Simulation summary

formula; symmetry; system; method; result; experiment
CoMnB₂; Pmc2₁, #26; under an applied pressure of 8 GPa; PBEsol; "lattice constant a 2.975 Å; lattice constant b 3.924 Å; lattice constant c 5.222 Å; density 7.380 g/cm³; mean distance to the nearest neighbour 1.942 Å; shortest distance from Co to its first shell of neighbours 2.070 Å"; -
Ni₇Rh₃; C2/m, #12; +1% (100) biaxial strain; PBEsol; "lattice constant a 12.83 Å; lattice constant b 3.614 Å; lattice constant c 5.110 Å; density 10.30 g/cm³; mean distance to the nearest neighbour 2.495 Å; shortest distance from Rh to its first shell of neighbours 2.497 Å"; -
ZrMnLi₂Se₄; P2/m, #10; ferromagnetic order; r2SCAN; "lattice constant a 6.676 Å; lattice constant b 3.848 Å; lattice constant c 6.749 Å; density 4.830 g/cm³; mean distance to the nearest neighbour 2.704 Å; β of the conventional cell 109.3 °"; -
Sc3TiSn2N2; P3m1; -; r2SCAN; "lattice constant a 3.246 Å; lattice constant c 14.22 Å; density 5.733 g/cm³; mean distance to the nearest neighbour 2.401 Å"; -
SnCe₃La₃Mg; P4̄m2, #115; +2% (110) biaxial strain; PBEsol; "lattice constant a 4.888 Å; lattice constant c 9.778 Å; density 6.969 g/cm³; mean distance to the nearest neighbour 3.404 Å; shortest distance from Ce to its first shell of neighbours 3.404 Å; longest distance from Ce to its first shell of neighbours 3.509 Å"; -
Sn₂AlNi₃; P4/mmm, #123; under an applied pressure of 2.5 GPa; r2SCAN; "lattice constant a 3.000 Å; lattice constant c 9.418 Å; density 8.631 g/cm³; mean distance to the nearest neighbour 2.606 Å; mean distance from the Sn site to its 8 nearest neighbours 2.714 Å"; -
Ni₉PtFe₂; Cmmm, #65; ε_[001] = +3%, uniaxial; PBEsol; "lattice constant a 4.951 Å; lattice constant b 14.84 Å; lattice constant c 3.613 Å; density 10.45 g/cm³; mean distance to the nearest neighbour 2.426 Å; shortest distance from Pt to its first shell of neighbours 2.476 Å"; -
C₁₃H₁₆Ru; P2₁2₁2₁, #19; -; HSE06+D3; "lattice constant a 7.761 Å; lattice constant b 10.95 Å; lattice constant c 12.17 Å; density 1.756 g/cm³; mean distance to the nearest neighbour 1.132 Å; shortest distance from C to its first shell of neighbours 1.080 Å"; a = 7.83, b = 11.043, c = 12.354 Å (150 K, diffraction, on the paper's own axes)
C5H4N2O3S2; P-1; -; HSE06+D3; "lattice constant a 5.801 Å; lattice constant b 7.391 Å; lattice constant c 9.149 Å; density 1.901 g/cm³; mean distance to the nearest neighbour 1.230 Å; shortest distance from N to its first shell of neighbours 1.011 Å"; a = 5.833, b = 7.459, c = 9.197 Å (293 K, X-ray diffraction, on the paper's own axes)
Ho₂CN₂O₂; P3̄m1, #164; -; PBEsol; "lattice constant a 3.682 Å; lattice constant c 8.093 Å; density 7.022 g/cm³; mean distance to the nearest neighbour 1.794 Å"; -
C10F8; P21/c; at 0.5 GPa; r2SCAN+D3(BJ); "lattice constant a 8.727 Å; lattice constant b 6.095 Å; density 2.176 g/cm³; mean distance to the nearest neighbour 1.339 Å; shortest distance from F to its first shell of neighbours 1.324 Å; longest distance from F to its first shell of neighbours 1.335 Å"; -
Pt₈Sc₂P; P4/mmm, #123; -; r2SCAN; "lattice constant a 3.959 Å; lattice constant c 10.99 Å; density 16.20 g/cm³; mean distance to the nearest neighbour 2.641 Å; shortest distance from Sc to its first shell of neighbours 2.800 Å; longest distance from Sc to its first shell of neighbours 2.845 Å"; -